Computed values

Th$_{2}$Ge(101) surface (space group I4/mcm) | r2SCAN+rVV10 | E$_{vac}$ − E$_{F}$: 3.06 eV
SnBaO$_{3}$ (space group C2/c) | r²SCAN | calculated density: 5.07 g/cm3 | signed distance to the hull of all other phases (positive above): 223 meV atom⁻¹ | cohesive energy per atom: 5.00 eV/atom; vs lab value: SnBaO3 (Pm-3m): density 7.24 g/cm³
CaB$_{4}$ (space group P4/mbm) | DFT-LDA | atomic volume: 10.0 A^3/atom
Cu$_{3}$BiS$_{4}$ (space group I-42m) | r²SCAN | bulk modulus: 75 GPa
SmZrPt6 (space group Fm-3m), (331) surface | r²SCAN | specific surface energy: 2.00 J m⁻²
Gd2MoO6 (space group C2/c) | r2SCAN (on a learned potential's structures, which DFT didn't relax again where its forces were small, with any size correction from that potential's own relaxations) | E$_{m}$ (H_i, 3D): 1.073 eV
Sr$_{4}$NaB$_{3}$N$_{6}$ (space group Im-3m) | r²SCAN | atomic volume: 15.3 A^3/atom; vs lab value: volume 15.48 Å³/atom (diffraction)
CsCl-type InLa(110) surface | RPBE | H adsorption energy (RPBE): -0.40 eV
AuSrRaSi$_{3}$ (space group Fmmm) | r²SCAN | calculated density: 6.36 g/cm3 | signed distance to the hull of all other phases (positive above): 28 meV atom⁻¹ | cohesive energy per atom: 4.03 eV/atom | density of states at the Fermi energy: 0.15 per eV per atom
Pb$_{2}$GaCo$_{3}$ (space group P6/mmm) | r²SCAN | largest atomic magnetic moment: 1.76 Bohr magnetons | net magnetization: 0.51 T | abs(P(E$_{F}$)): 36 % | energy of the lowest non-ferromagnetic order relative to the ferromagnetic state: 25 meV per magnetic atom
InBi$_{2}$Te$_{4}$ (space group R-3m) | vdW-DF-cx | enthalpy of formation: -0.22 eV/atom
SnHgAg$_{2}$Te$_{3}$S(010) surface (space group Cm) | r²SCAN (remark: on (010), next to Ag, Hg and Te) | r2SCAN dissociative adsorption energy of H$_{2}$ (adjacent fragments): 0.61 eV
Al$_{2}$GeSe (space group I-42d) | derived from a search for surface states (r2SCAN) (remark: may differ on a face or cut of like energy) | surface band gap as a percentage of the bulk gap at the semi-local level: 65 %
RhNbSi(112) surface (space group Pnma) | r2SCAN+rVV10 | E$_{vac}$ − E$_{F}$: 4.67 eV
Ta$_{2}$Ca$_{3}$O$_{8}$ (space group I4$_{1}$/a) | HSE | enthalpy of formation: -3.13 eV/atom
NiGd$_{2}$BaO$_{5}$ (space group Immm) | r²SCAN | γ (most stable face and termination): 0.98 J m⁻²
Mo$_{8}$ZrMn$_{7}$Sr$_{16}$O$_{48}$ (space group P-1) | r2SCAN+U | bulk modulus: 138 GPa
SnTi$_{2}$N (space group P6$_{3}$/mmc) | r²SCAN | atomic volume: 14.5 A^3/atom
Ti$_{8}$Si(110) surface (space group I4/mmm) | r²SCAN | specific surface energy: 1.84 J m⁻²
CuGeSiP$_{3}$(11-1) surface (space group Cm) | r²SCAN | specific surface energy: 0.85 J m⁻²
ScNi2Ga (space group P63/mmc) | r²SCAN | bulk modulus: 131 GPa
Li3Rh2Bi2 (space group R-3m) | r²SCAN | modulus of rigidity: 30 GPa | Young's modulus E: 79 GPa
MnCo4 (space group I4/m) | r²SCAN | abs(P(E$_{F}$)): 57 %
In$_{2}$Ag$_{2}$Se$_{3}$S (space group C2), interstitial H atom (H$_{i}$) | r2SCAN+rVV10, against HSE06's band edges | H⁺ interstitial formation energy at the valence band edge: 0.52 eV